Simulation summary

1. Co2Pd2Ni3 (Cm): HISS magnetic moment per atom 1.07 μ_B/atom
2. Cl (elemental chlorine) (Cmce): HSE06+D3 (remark: without LO-TO splitting) highest Γ-point phonon frequency 561 cm^-1 [measured: highest zone-centre phonon 539 cm⁻¹ (Raman spectroscopy)]
3. FeCoGa (P3m1): LDA average DOS within approximately ±0.2 eV of the Fermi level 0.587 states/eV per atom, spin polarisation of the electronic states near the Fermi level -13.78 %, highest spin moment of any atom 2.524 μ_B
4. Au3NbSeTe3 (R3m): r2SCAN (remark: without LO-TO splitting) highest Γ-point phonon frequency 270 cm^-1